- RbCuGaAlS₄ (C2/c, #15), P on the S site (P_S): r2SCAN, against HSE06's band edges defect's acceptor level, above the valence-band top 1.03 eV, defect's deepest level, from the nearer band edge 1.03 eV, defect's classical barrier to capture 1.66 eV
- K₂Sc₃InSe₆ (C2/m, #12): DFT (r2SCAN) volume 26 Å³/atom
- Rb₂CaO₂ (I4̄2d, #122): DFT (r2SCAN) density 3.90 g/cm³, energy above competing phases 102 meV/atom, cohesive energy 3.67 eV/atom
- TaGaB (Cmcm): DFT (r2SCAN) shear modulus 121 GPa, Young's modulus 302 GPa
- La₁₇CmO₂₄Cl₆ (P2/m, #10): hybrid DFT (HSE06) calculated band gap 3.0 eV
- Cd₁₂Zn₃InNTe₁₅ (R3m, #160), (101̄1) face: DFT (r2SCAN) surface energy 0.3 J/m2
- BeAlAsTe (R3m), interstitial H: the study of a defect (r2SCAN, against HSE06's band edges) defect's formation energy in mid-gap, under the growth that favours it 1.92 eV
- Tl3InZr2O10 (P-1): DFT (r2SCAN) magnetic moment 0.0 μB/atom
- CrSeS (Imma, #74), (110) face: DFT (r2SCAN) work function 5.8 eV
- Ni4Ga3Sb (R3), (10-11) surface: RPBE (remark: relaxed again to a volume 9% larger than its try's) adsorption energy of H by RPBE -0.11 eV
- HgP₂ (P6₃/mmc, #194): r2SCAN+rVV10 bulk modulus 33 GPa
- AsSe2 (C2): r2SCAN+rVV10 density 4.87 g/cm³, energy above competing phases 15 meV/atom, cohesive energy 2.92 eV/atom
- NiMnF₈ (Pmmn, #59): r2SCAN+rVV10 formation energy -2.1 eV/atom
- HgSe (Pmma): r2SCAN+rVV10 density 7.84 g/cm³, energy above competing phases 141 meV/atom, cohesive energy 1.83 eV/atom, states at Fermi level 0.03 per eV per atom [measured: HgSe (F-43m): cohesive energy = 344 kJ/mol (heats of formation); HgSe (tiemannite, F-43m): density = 8.266 g/cm³]
- CaLu₂O₄ (Cmcm, #63): hybrid DFT (HSE06) calculated least direct gap 4.97 eV, calculated band gap with spin-orbit coupling 4.73 eV
- perovskite CaRhO3 (Pnma): DFT (r2SCAN) bulk modulus 133 GPa
- MnIrBi4 (P21212), (012) surface: r2SCAN+rVV10 surface energy 0.8 J/m2
- Cu₄BeSi₂S₇ (Cc, #9), (130) face: DFT (r2SCAN) surface energy 0.5 J/m2
- Mg₃RuW₄O₁₆ (P1̄, #2): r2SCAN+U magnetic moment 0.0 μB/atom
- TiGe₂NbO₆ (P1, #1): DFT (r2SCAN) bulk modulus 35 GPa
- BiMg₂TaO₆ (R3, #146), (011̄5) face: DFT (r2SCAN) surface energy 1.0 J/m2
- NdPtPb (P6̄2m, #189): DFT (r2SCAN) bulk modulus 99 GPa
- Chevrel-phase YMo₆S₈: DFT (r2SCAN) volume 18 Å³/atom
- YAcN2 (Pna21): r2SCANh formation energy -1.5 eV/atom
- Sr2Be(SO4)(OH)2F2 (C2): derived from a search for surface states (r2SCAN) (remark: may differ on a face or cut of like energy) share of the crystal's semilocal gap that the face keeps 90 %
- ZrNbFe₃Rh (R3m, #160): DFT (r2SCAN) volume 15 Å³/atom
- TaOI₂ (C2/m, #12): HSE06 with spin-orbit coupling calculated band gap 1.6 eV
- HfW2O8 (P213): DFT (r2SCAN) density 5.80 g/cm³, energy above competing phases 40 meV/atom, cohesive energy 6.77 eV/atom
- TlAg₁₆Ga₇B₈O₃₂ (I4̄, #82): r2SCANh energy above competing phases 114 meV/atom
- InGa₂As₃ (Cmc2₁, #36): r2SCAN+rVV10 density 5.47 g/cm³, energy above competing phases 16 meV/atom, cohesive energy 3.38 eV/atom
- La₄Rh₃ (I4̄3d, #220): r2SCAN+rVV10 bulk modulus 65 GPa
- MoO₃ (Ama2, #40): hybrid DFT (HSE06) calculated least direct gap 4.57 eV [measured: MoO3 (orthorhombic alpha-MoO3, Pnma): smallest direct gap = 3.2 eV (nanostructure, diffuse reflectance spectroscopy)]